{"formula": "Rb3ScCl6", "sg": "#148", "experimental value": "Rb3ScCl6 (Fm-3m): volume 30.52 Å³/atom (293 K, diffraction)", "xc": "DFT-PBEsol", "average volume per atom [A^3/atom]": 32.3}
{"formula": "PtPd2Au", "sg": "#123", "case": "at the lattice parameters of PtPd2Cu", "xc": "DFT (r2SCAN)", "mean nearest-neighbour (NN) spacing [Å]": 2.716, "mean bond length between the Au site and its 12 nearest neighbours [Å]": 2.720}